compound  space group  case  theory  remark  result  expt.
SrNi4P2  P42/mnm  -  PET-OMat-S (machine-learned potential)  -  elastic constant C44 89.01 GPa; Poisson's ratio (Hill average) 0.276; longitudinal speed of sound in a polycrystal 5.802 km/s; transverse speed of sound in a polycrystal 3.229 km/s; elastic Debye temperature 447.7 K  -
NaFeH3  P63/mmc  (11-20) surface, 7.5 Å film  GGA-PBEsol  -  distance between the film's outermost nuclei 7.120 Å; shortest distance between two atoms 1.671 Å  -
1T-hafnium ditelluride  P-3m1  -  rev-vdW-DF2  -  volume 30 Å³/atom  -
ordered SrMg0.5Zn0.5  -  (110) thin film, ~8 Å thick, outermost Mg replaced by Tl  GGA-PBEsol  -  computed band gap 0.0 eV  -
gadolinium niobate  C2/c  -  GGA-PBEsol  -  formation energy -3.2 eV/atom  -
Zr2Sb  I4/mmm  -  HSE06  doubtful: it includes the strain energy of another functional's geometry  formation energy -0.8 eV/atom  -
TiMnO4  P2/c  -  r²SCAN  not the ground state  hole mass (harmonic mean over directions) 2.113 m_e; largest spin moment on one atom 2.603 μB  -
CaRhN  P42/mmc  Al substituting for Rh, 1 in 8  HSE06  doubtful: it includes the strain energy of another functional's geometry  substitution energy -0.5 eV  -
Na3TeH  Pm-3m  -  PBEsol+D3(BJ)  -  volume 19 Å³/atom  -
LiSr2RuO6 (100)  I4/m  5.4 Å thick film  HSE06  -  ionization energy 6.6 eV  -
Ag2In3  P4/mbm  -  mBEEF  doubtful  density of states within about 0.2 eV of the Fermi level 0.357 states/eV per atom  -
LuCuCoAsP  C2221  -  r²SCAN  -  formation energy -0.6 eV/atom  -
Pt3S2Se2Te2  C2/m  -  PET-MAD-S 1.6 (machine-learned potential)  doubtful: it relaxed to a cell whose proportions differ from the given one's by over 8%  shear modulus (Hill average) 18.49 GPa; Young's modulus (Hill average) 45.94 GPa; Poisson's ratio (Hill average) 0.242; longitudinal speed of sound in a polycrystal 2.572 km/s; transverse speed of sound in a polycrystal 1.500 km/s; elastic Debye temperature 172.1 K  -
ScRu2Ga2  P4/mbm  neutral scandium on the gallium site, 30-site supercell, all Δμ = 0 relative to the elemental phases  r²SCAN+SOC  doubtful: it includes the strain energy of another functional's geometry  formation energy 0.5 eV  -
ZrNb2V3Ir2  C2  -  r²SCAN  -  density of states within about 0.4 eV of the Fermi level 0.744 states/eV per atom; energy of mixing from ZrNb5Ir2 and ZrV5Ir2 in the P-4m2 structure 17.26 meV/atom  -
InAl5N5As  P3m1  substitutional lead impurity at the indium site, 1/4 substitution  GGA-PBEsol  -  density of states within about 0.4 eV of the Fermi level 0.095 states/eV per atom  -
monoclinic lanthanum tantalate  -  substitutional niobium impurity at the tantalum site, 1/4 substitution  r²SCAN  -  lattice constant a 7.661 Å; lattice constant b 5.576 Å; lattice constant c 7.827 Å; mean distance from the doped site to its 6 nearest neighbours 1.997 Å; change in volume per atom -0.035 %  -
triclinic copper tungstate  -  -  LDA  not the ground state  density of states within about 0.4 eV of the Fermi level 0.392 states/eV per atom; largest spin moment on one atom 0.001 μB  ordered moment = 0.67 μB (triclinic cuproscheelite, for Cu)
CaMgSc4O8  R3m  neutral scandium vacancy defect (6-fold site), 28-site supercell, all Δμ = 0 relative to the elemental phases  r²SCAN  -  formation energy 13.2 eV  -
Ti3Ni2Au3  P-62m  substitutional scandium impurity at the titanium site, 1/9 substitution  HISS  doubtful: the average over energy may be far from the value at the Fermi level itself, and can even change the other way  density of states within about 0.4 eV of the Fermi level 0.471 states/eV per atom  -
ordered Li2Ta0.5Nb0.5VS4  Imm2  -  r²SCAN  -  mean distance from Ta to its 6 nearest neighbours 2.479 Å  -
Ti5In6  Immm  neutral Ti vacancy (site 3 of 3), 33-atom cell, Ti-rich  HSE06  doubtful: it includes the strain energy of another functional's geometry  formation energy 1.8 eV  -
TaMn4Al3 (110)  P4/mmm  10.6 Å thick film  MACE-MPA-0 (machine-learned potential)  -  surface energy 1.9 J/m2  -
YbIr  -  (110) thin film, ~12 Å thick, outermost Ir replaced by Ag  GGA-PBEsol  doubtful  density of states within about 0.2 eV of the Fermi level 0.447 states/eV per atom  -
VSi2O6 (001)  C2/c  10.0 Å thick film  HSE12s  -  largest spin moment on one atom 1.578 μB  -
Zr4InN  P2/m  neutral nitrogen vacancy defect, 24-site supercell, all Δμ = 0 relative to the elemental phases  GGA-PBEsol  -  formation energy 4.1 eV  -
chalcopyrite ZnSiSb2  -  -  optB88-vdW  -  hole mass (harmonic mean over directions) 0.097 m_e  -
TiSnTaS6  Cm  -  r²SCAN+D3(BJ)  -  lattice constant a 13.16 Å; lattice constant b 3.479 Å; lattice constant c 8.466 Å  -
mercury polonide  P3121  substitutional cadmium impurity at the mercury site, x_Cd = 16.7%  optB88-vdW  -  computed widest gap near the Fermi level 0.313 eV; computed gap between filled and empty levels 0.313 eV  -
Sc4Pt3Ge  Pmm2  -  r²SCAN  -  volume 19 Å³/atom  -
La6PtSe5  C2/m  neutral O interstitial, 36-atom cell  HSE06  -  density of states within about 0.4 eV of the Fermi level 0.439 states/eV per atom  -
Ta5Nb4  Fmmm  -  HSE06  -  volume 18 Å³/atom  -